Calculated properties

formula & space group & system & functional & remark & result & experimental value \\
\hline
Bi₂O₅ & Cmmm & - & PBEsol & - & mass per unit volume 6.973 g/cm3; mean nearest-neighbour distance 2.101 Å; unit-cell parameter a 4.192 Å; cell length b 13.99 Å; c lattice constant 4.045 Å; mean Bi-site bond distance (CN = 6) 2.133 Å & - \\
SnSiGe2 & P-4m2 & - & MACE-MPA-0 (machine-learned potential) & - & G_Hill 23.17 GPa; VRH Young's modulus 61.20 GPa; elastic tensor component C11 88.88 GPa; elastic tensor component C12 34.76 GPa; elastic tensor component C13 46.03 GPa; elastic tensor component C33 80.36 GPa & - \\
S₅Se₃W₄ & P3m1 & -1% biaxial strain in the (0001) plane & HSE06@PBE & - & calculated direct gap Eg,dir 1.915 eV & - \\
HgZnSeTe & P3m1 & +3% biaxial strain in the (11-20) plane, other dimensions held & PBEsol & without LO-TO splitting & highest optical phonon frequency at Γ 182 cm-1 & - \\
NiTe₄V & P2₁/m & +1.2% uniaxial strain along [010] & PBE & - & calculated energy band gap 0.0 eV & - \\
Nb₇P₈Ta & Fmm2 & - & revTPSS & - & density of electronic states g(E) within roughly 0.4 eV on either side of the Fermi level 0.262 states/eV per atom & - \\
Ca₂O₆SiTi & P4/mmm & P4/mmm order with 33% unlike pairs & revPBE & doubtful: it includes the strain energy of another functional's geometry & ΔE vs. Fm-3m order 52.61 meV atom⁻¹ & - \\
Fe2Pt3 & R-3m & no spin & LDA & doubtful & cell volume per atom 13 Å³ per atom & - \\
TiSiC2 & P3m1 & +1.2% biaxial strain in the (0001) plane & LDA & - & hole effective mass mh* harmonically averaged over directions 0.360 m_e; E_strain 3.000 meV atom⁻¹; ⟨σ∥⟩ (tension positive) 3.554 GPa & - \\
NaTaO3 & R3c & - & PET-OMat-S (machine-learned potential) & - & cell volume per atom 12 Å³ per atom & NaTaO3 (Pnma): volume = 11.74 Å³/atom (diffraction) \\
C₅N₈Si & R-3m & - & PBEsol & - & mass per unit volume 3.524 g/cm3; mean nearest-neighbour distance 1.446 Å; unit-cell parameter a 4.813 Å; c lattice constant 14.11 Å; mean first-shell distance at the C site 1.705 Å & - \\
NiO₂ & P6₃/mmc & - & vdW-DF2 & - & cell volume per atom 11 Å³ per atom & - \\